Simulation summary

When CaGaN (P4/nmm) is measured, a = 3.57, c = 7.558 Å (diffraction). When CaGaN (phase not stated) is measured, the density is 4.29 g/cm³ (tetragonal). At the DFT (PBEsol) level, tetragonal CaGaN in P4/nmm, tetragonal shows a lattice constant a of 3.539 Å, a lattice constant c of 7.466 Å, a density of 4.398 g/cm³, a mean distance to the nearest neighbour of 2.027 Å, a shortest distance from N to its first shell of neighbours of 1.845 Å and a longest distance from N to its first shell of neighbours of 1.845 Å.
According to DFT (PBE), Co3Ag2Cu in P3m1 (-1.6% biaxial strain in the (0001) plane) has a lattice constant a of 2.630 Å, a lattice constant c of 26.54 Å, a density of 9.532 g/cm³, a mean distance to the nearest neighbour of 2.537 Å, a shortest distance from Ag to its first shell of neighbours of 2.630 Å and a longest distance from Ag to its first shell of neighbours of 2.808 Å.
At the DFT-LDA level, rhombohedral YAl$_{3}$O$_{6}$ in R3, rhombohedral (uniaxial strain ε = -3.6% along [0001]) shows a lattice constant a of 5.016 Å, a lattice constant c of 12.56 Å, a density of 4.839 g/cm³, a mean distance to the nearest neighbour of 1.882 Å, a shortest distance from Y to its first shell of neighbours of 2.123 Å and a longest distance from Y to its first shell of neighbours of 2.123 Å.
At the DFT (PBEsol) level, orthorhombic CoNiB in Ima2, orthorhombic (biaxial ε$_{∥}$ = -1.6%, (001) plane) shows a lattice constant a of 4.091 Å, a lattice constant b of 4.837 Å, a lattice constant c of 5.000 Å, a density of 8.623 g/cm³, a mean distance to the nearest neighbour of 2.076 Å and a shortest distance from Co to its first shell of neighbours of 2.095 Å.
According to DFT (PBEsol), monoclinic Bi$_{2}$TaNbO$_{8}$ in Pm, monoclinic (uniaxial strain ε = -3% along [100]) has a lattice constant a of 4.423 Å, a lattice constant b of 3.213 Å, a lattice constant c of 11.47 Å, a density of 8.347 g/cm³, a mean distance to the nearest neighbour of 2.049 Å and a shortest distance from Ta to its first shell of neighbours of 1.902 Å.
When ZnV2O6 (C2) at ambient pressure is measured, the density is 4350 kg/m³. When ZnV2O6 (C2/m) is measured, a = 9.245, b = 3.528, c = 6.573 Å (powder XRD, on the paper's own axes). At the r2SCAN meta-GGA level, brannerite-type ZnV$_{2}$O$_{6}$ (P = 4 GPa) shows a lattice constant a of 9.167 Å, a lattice constant b of 3.489 Å, a lattice constant c of 6.454 Å, a density of 4.611 g/cm³, a mean distance to the nearest neighbour of 1.742 Å and a shortest distance from O to its first shell of neighbours of 1.670 Å.
According to r2SCAN meta-GGA, Si5C3 in Cm (-1.6% biaxial strain in the (001) plane) has a lattice constant a of 10.55 Å, a lattice constant b of 3.171 Å, a lattice constant c of 5.995 Å, a density of 2.953 g/cm³, a mean distance to the nearest neighbour of 1.847 Å and a shortest distance from Si to its first shell of neighbours of 1.862 Å.
In experiments on SnTe (Fm-3m) at ambient pressure, a = 6.313 Å (300 K) and the density is 6.45 g/cm³ (298 K). According to r2SCAN meta-GGA, rock-salt SnTe in Fm-3m, cubic (P = 1.5 GPa) has a lattice constant a of 6.291 Å, a density of 6.571 g/cm³, a mean distance to the nearest neighbour of 3.146 Å, a shortest distance from Sn to its first shell of neighbours of 3.146 Å, a longest distance from Sn to its first shell of neighbours of 3.146 Å and a change in volume of -3.107 %.